Simulation summary

[PET-OMat-S (machine-learned potential)] RhNiSi3Ge in Pm, no. 6: E_form = -0.36 eV atom⁻¹
[evGW@r2SCAN] Rb2KAg3Sb2 in R-3m, no. 166, +2% equibiaxial strain in (10-10): calculated lowest direct bandgap = 2.192 eV
[DFT (PBEsol)] L12 AgCu3: V/N = 12.8 A^3/atom
[r2SCAN meta-GGA] Co5CuAl4 in P4/mmm, no. 123: crystallographic density D_x = 6.840 g/cm^3, mean NN distance = 2.445 Å, length of lattice vector a = 2.850 Å, c lattice constant = 13.93 Å, mean first-shell distance at the Co site = 2.592 Å
[DFT (PBEsol)] LiTmSe2 in R-3m, no. 166: V/N = 21.8 A^3/atom
[r2SCAN meta-GGA] Li3MgIr4Zn4 in Cm: Ir-site bond length averaged over the 14 nearest neighbours = 2.834 Å
[EAM (force field)] Co2Pd2Cu3 in Imm2: V/N = 12.6 A^3/atom
[DFT (PBEsol)] GaAlP2 in P3m1, no. 156 (remark: doubtful): conduction-band effective mass = 0.31 m_0
[DFT (PBEsol)] NbZn2 in I4/mmm, no. 139 (remark: without LO-TO splitting): highest Γ-point phonon frequency = 216 cm-1
[r2SCAN meta-GGA] CaInSn in P63/mmc, no. 194, under 2 GPa: V/N = 25.8 A^3/atom
[DFT (PBEsol)] Co3Cu2Pd2Ni in P-4m2, no. 115: E_form = 0.10 eV atom⁻¹
[r2SCAN+D3(BJ)] Sr2Mg2SiGe in Pmc21, no. 26: V/N = 25.1 A^3/atom
[r2SCAN meta-GGA] Hf2Nb2B3 in C2/m, +1% biaxial strain in the (001) plane: V/N = 14.9 A^3/atom
[DSH] C4H8N2O3 in P21: calculated lowest direct bandgap = 8.814 eV
[PET-OMat-S (machine-learned potential)] NiGe2 in C2/m: lowest zone-centre optic mode frequency (negative when imaginary) = 106.6 cm-1
[OFR2] La2OsRhSi4 in Amm2, no. 38: calculated band-gap energy = 0.00 eV
[optB88-vdW] VMnFe4 in F-43m (remark: doubtful): calculated band-gap energy = 0.00 eV
[rVV10] C22H32Se4 in P-1, no. 2: calculated lowest direct bandgap = 1.369 eV
[WC] Co4VGe in Pmc21: N(E) within ~0.4 eV of E_F = 0.974 states/eV per atom, spin polarization near the Fermi level = -13.72 %
[HSE06 hybrid DFT] Pb2Hg2SSe3 in R3m, no. 160: crystallographic density D_x = 6.809 g/cm^3, mean NN distance = 2.728 Å, length of lattice vector a = 4.315 Å, c lattice constant = 49.22 Å, Hg-site bond length averaged over the 4 nearest neighbours = 2.649 Å
[HSE06 hybrid DFT] SrNbNO2 in P4mm, no. 99: calculated band-gap energy = 3.14 eV; vs measured: SrNbNO2 (alloy, I4/mcm): band gap = 1.9 eV (optical absorption edge)
[DFT (PBEsol)] Pt2CuZn in Fm-3m, no. 225: bulk modulus K = 217 GPa
[HSE06 hybrid DFT] InGaAl2BP5 in Cm, no. 8: E_form = -0.41 eV atom⁻¹
[HSEsol] Ag5Pt4Ni in Pmmm, no. 47: calculated band-gap energy = 0.00 eV